compound, symmetry, system, method, remark, result, lab value
CoRuCu2Al8, I4/mmm, -, DFT-PBEsol, -, formation energy per atom -0.24 eV atom⁻¹, -
orthorhombic CsPbBr3, Pnma, "(010) surface plane, 4.5 Å film", DFT (LDA), -, electron affinity χ 2.48 eV, -
HfTiSi4, F222, "(110) surface plane, 6.3 Å film", optB88-vdW, -, work function φ 3.94 eV, -
BeZn2S3, P3m1, "(11-20) surface, 5.5 Å film", DFT-PBEsol, -, ionisation energy 6.20 eV, -
TiSiC2, P63mc, "P(C) defect (next to 1 Si and 3 Ti), 1 in 16", PBE0, doubtful, net magnetic moment of the simulation cell (spin only) 0.500 Bohr magnetons; largest on-site spin moment 0.051 Bohr magnetons, -
Ba2FeTaO6, P4/mmm, "N(O) defect (next to 1 Fe and 1 Ta), 16.7% N", DFT-PBEsol, -, mean density of states in a window of roughly ±0.4 eV centred on E_F 0.197 states/eV per atom; spin polarization near E_F -42.91 %; net magnetic moment of the simulation cell (spin only) 3.27 Bohr magnetons; largest on-site spin moment 2.616 Bohr magnetons, -
Ga2AlPAs2, Imm2, "(010) surface, 6.0 Å film", HSE06@PBE, -, calculated smallest direct gap 1.436 eV, -
PdSeS, Pca21, "(100) surface, 8.5 Å film", DFT-PBEsol, -, nearest-neighbor distance averaged over all atoms 2.274 Å; geometric slab thickness excluding atomic radii 6.816 Å; shortest nearest-neighbor distance 2.216 Å, -
orthorhombic CrB, -, "O(B) defect, 1 in 12", DFT-PBEsol, -, mean density of states in a window of roughly ±0.4 eV centred on E_F 0.677 states/eV per atom, -
As2Se3, P21/c, -, MACE-MPA-0+D3(BJ) (machine-learned potential), -, V/N 25.6 Å³/atom, volume 25.93 Å³/atom (diffraction)
ZrTiSe2Te2, Pm, -, DFT (LDA), -, mean density of states in a window of roughly ±0.2 eV centred on E_F 0.308 states/eV per atom, -
GaN, -, -, DFT-PBEsol, -, V/N 11.4 Å³/atom, volume 11.52 Å³/atom (diffraction)
NbAs2, C2/m, -, DFT-PBE, -, V/N 18.4 Å³/atom, "volume 18.01 Å³/atom (295 K, diffraction)"
Ti3SnS8, P-3m1, "neutral S interstitial, 36-atom cell, from the pure elements", DFT (LDA), doubtful: it includes the strain energy of another functional's geometry, defect formation enthalpy ΔH_f 0.76 eV, -
CaF2, Pnma, -, DFT-PBE, -, unit cell dimension a 6.013 Å; unit-cell edge length b 3.645 Å; lattice constant c 7.082 Å, "a = 6.018, b = 3.614, c = 7.023 Å (single crystal, single-crystal X-ray diffraction, on the paper's own axes)"
HfTe2, -, "P(Te) defect in a sheet, 1 in 24", DFT-PBE, -, unit cell dimension a 3.968 Å; thickness between the outermost atoms 3.593 Å; average nearest-neighbor distance at the 3-coordinate dopant site 2.516 Å; change in the in-plane area per atom -0.763 %, -
Ga4AlIn3Sb8, P3m1, -, DFT-PBE, -, calculated electronic band gap 0.00 eV, -
Ge4Si, Imma, "Si(Ge)⁰ defect (site 4 of 4), 30-atom cell", PBE0, -, calculated widest DOS gap near the Fermi level E_F 1.518 eV; calculated E_gap (HOMO-LUMO) 1.518 eV, "undoped Ge0.8Si0.2 (alloy, Fd-3m): band gap 0.86 eV (single crystal)"
HfGeO4, P2/c, -, optB88-vdW, doubtful, harmonic mean of the directional hole effective masses 2.574 m_e, -
Li2TaNbO6, R3, -, DFT-PBE, -, formation energy per atom -2.67 eV atom⁻¹, -
MgTaNbO6, P42nm, "(100) surface plane, 7.2 Å film", DFT-PBE, -, electron affinity χ 5.14 eV, -
D019 WCo3, -, "V(W)⁰ defect, 24-atom cell, W-rich", DFT-PBEsol, -, defect formation enthalpy ΔH_f 3.95 eV, -
InS, P63/mmc, "sheet, 2 layers", r2SCAN+rVV10, -, electron affinity χ 4.52 eV, -
GaAl2B3N6, Cm, "V(B)⁰ defect (site 2 of 3), 36-atom cell", PBE+D3(BJ), "doubtful: the moment doesn't fit the electron count, so bands are partly filled on this k-mesh", net magnetic moment of the simulation cell (spin only) 2.073 Bohr magnetons; largest on-site spin moment 0.585 Bohr magnetons, -
ZrTi2N2O, I4mm, "(110) surface, 8.7 Å film", PET-OMat-S (machine-learned potential), -, surface energy per unit area 0.93 J/m², -
Al2NP, R-3m, "(10-10) surface plane, 4.6 Å film", DFT-PBE, -, nearest-neighbor distance averaged over all atoms 2.006 Å; geometric slab thickness excluding atomic radii 7.422 Å; shortest nearest-neighbor distance 1.809 Å, -
CrSBr, -, 2D slab, DFT-r2SCAN, -, ionisation energy 6.40 eV, -
MoSeTe, Cm, "2D slab, 2 layers", PBE+D3(BJ), doubtful, ionisation energy 4.80 eV, -
PtAs2, Pa-3, "Pd(Pt) defect, 1 in 8", DFT-r2SCAN, -, energy of substitution 0.75 eV, -
ThCr2Si2-type BaPd2As2, I4/mmm, "(100) surface plane, 4.4 Å film", PET-OMAD-S (machine-learned potential), -, surface energy per unit area 0.64 J/m², -
LiAgTe, F-43m, "(110) surface plane, 6.9 Å film", DFT-PBEsol, -, ionisation energy 4.34 eV, -
GeSi3O8, P2/m, -, HSE06@PBE, -, calculated widest DOS gap near the Fermi level E_F 5.516 eV; calculated E_gap (HOMO-LUMO) 5.516 eV, -